Within PBEsol, tetragonal Sr2TiO3F2 (P4/nmm) is found to have a static k value of 19.8.
Within r2SCAN, rhombohedral CsK2BiF6 (R3) is found to have a static k value of 6.5.
Within PBEsol, Mg3Zn3S2Se4 (Cm) is found to have a static k value of 8.5.
trigonal CaInAlF6 (P312) was studied in PBEsol, where its static k value equals 12.1.
orthorhombic Y2ScInN4 (Cmmm) (-1.2% biaxial strain in the (001) plane) was studied in PBEsol (remark: doubtful), where its static k value equals 83.2.
rhombohedral AuSiAs (R3m) (+1.5% uniaxial strain along [11-20]) was studied in PBEsol (remark: doubtful), where its static k value equals 14.0.
chalcopyrite ZnSiAs2 (I-42d) (at 1 GPa) was studied in PBEsol (remark: doubtful), where its static k value equals 14.3.
Within PBEsol, monoclinic MgSbSeSI (C2/m) is found to have a static k value of 31.1.
tetragonal CsRbH2Br4 (I422) was studied in r2SCAN, where its static k value equals 7.7.
In experiments on BiTaO4 (phase not stated), the static permittivity is 43.5 (ceramic, at microwave frequency). orthorhombic BiTaO4 (Pnc2) was studied in PBEsol, where its static k value equals 40.7.
Within r2SCAN, monoclinic RbSiH2 (C2) is found to have a static k value of 5.4.
Within r2SCAN, triclinic BaSrAl4O8 (P1) is found to have a static k value of 10.9.
ScYTa2O8 (P2) was studied in PBEsol, where its static k value equals 23.9.
Experimentally, GeO2 (P42/mnm) has a static permittivity of 14.5 (single crystal, in the basal plane, infrared reflectance). Within r2SCAN, GeO2 (Pa-3) is found to have a static k value of 17.8.
Within r2SCAN+D3(BJ)-ATM, Na2ThBrCl5 (Cm) is found to have a static k value of 4.8.
rhombohedral Ag2CaGeCl6 (R3) was studied in r2SCAN, where its static k value equals 19.9.
Within PBEsol, rhombohedral RbRhSe2 (R-3m) (remark: doubtful) is found to have a static k value of 14.8.
Within r2SCAN+D3(BJ), tetragonal Zn2AsI (I-42d) is found to have a static k value of 11.9.
Within PBEsol, MgGeN2 (I-42d) is found to have a static k value of 9.4.
Within r2SCAN+D3(BJ)-ATM, trigonal Y2CF2 (P-3m1) is found to have a static k value of 24.7.
tetragonal Ga2SiS (I-42d) (+1% uniaxial strain along [100]) was studied in r2SCAN+D4, where its static k value equals 13.8.
Within PBEsol, monoclinic Na2ThAu2Te4 (C2/m) (remark: doubtful) is found to have a static k value of 16.8.
Within r2SCAN, rhombohedral Mg3Zn4O7 (R3m) (+3% biaxial strain in the (0001) plane, other dimensions held) is found to have a static k value of 8.3.
Within r2SCAN, monoclinic Cs2Be2Br5Cl (Cm) is found to have a static k value of 5.5.